Computed values

Compound; Space group; experiment; Theory; Mean atomic volume [A^3/atom]
BiVO₄; No. 14; BiVO4 (Pbcn): volume = 13.51 Å³/atom (diffraction); r²SCAN; 14.8
Sb₂F₃; No. 146; -; r²SCAN+rVV10; 22.9
NaSr6O6F; R-3; -; PBEsol; 16.6
olivine-type CaYGaO₄; No. 62; -; HSE06; 14.5
Ti₃IrO; No. 63; -; r²SCAN; 13.4
Ag8In8AsTe7S7At; P1; -; HSEsol; 28.5
Mg₁₁GaSe₈S₄; No. 1; -; HSEsol; 24.6
Sr2BiFeSb2O12; P312; -; r²SCAN; 14.4
PtTe15O48; R-3; -; r²SCANh; 11.4
ScTi₂O₄; No. 65; -; PBEsol; 10.4
InAlP2; P-4m2; -; HSE06; 22.9
Rb₂Ta₃Ru₈In₂Sn₅; No. 123; -; r²SCAN+rVV10; 18.8
Ta2WAgP2S2; P-6m2; -; PBEsol; 16.6
CuZn₂ScO₄; No. 164; -; r²SCAN+rVV10; 12.1
BaSrRu₂Rh₂As₄; No. 115; -; r²SCAN; 20.8
PbCdTeO₆; No. 149; -; r²SCAN; 13.5
Pt₆Al₃Ge₂Si; No. 4; -; r²SCAN; 15.0
Ho₂SiO₄Te; No. 57; -; r²SCAN; 14.5
TlPbSbO6; P312; -; r²SCAN; 13.4
Ag₅Hf₂F₁₃; No. 1; -; r²SCAN+rVV10; 13.3
Ca₄Bi₉CdSbO₃₀; No. 143; -; HSEsol; 14.0
Hg₂CdTe₂Se; No. 36; -; r²SCAN+rVV10; 32.6
CaCd₃S₄; No. 221; -; r²SCAN; 21.0
Tl3LuAlCl15; C2221; -; r²SCAN; 31.2